Simulation summary

compound & symmetry & system & method & average volume per atom [Å³ per atom] & observed \\
\hline
nickel copper telluride (NiCuTe) & F$\bar{4}$3m & at 15 GPa & DFT (PBEsol) & 14.6 & - \\
ST12 Ge & - & (001)-plane biaxial strain: +1.5% & Tersoff (force field) & 22.1 & unstrained Ge (P43212): volume 20.45 Å³/atom (diffraction) \\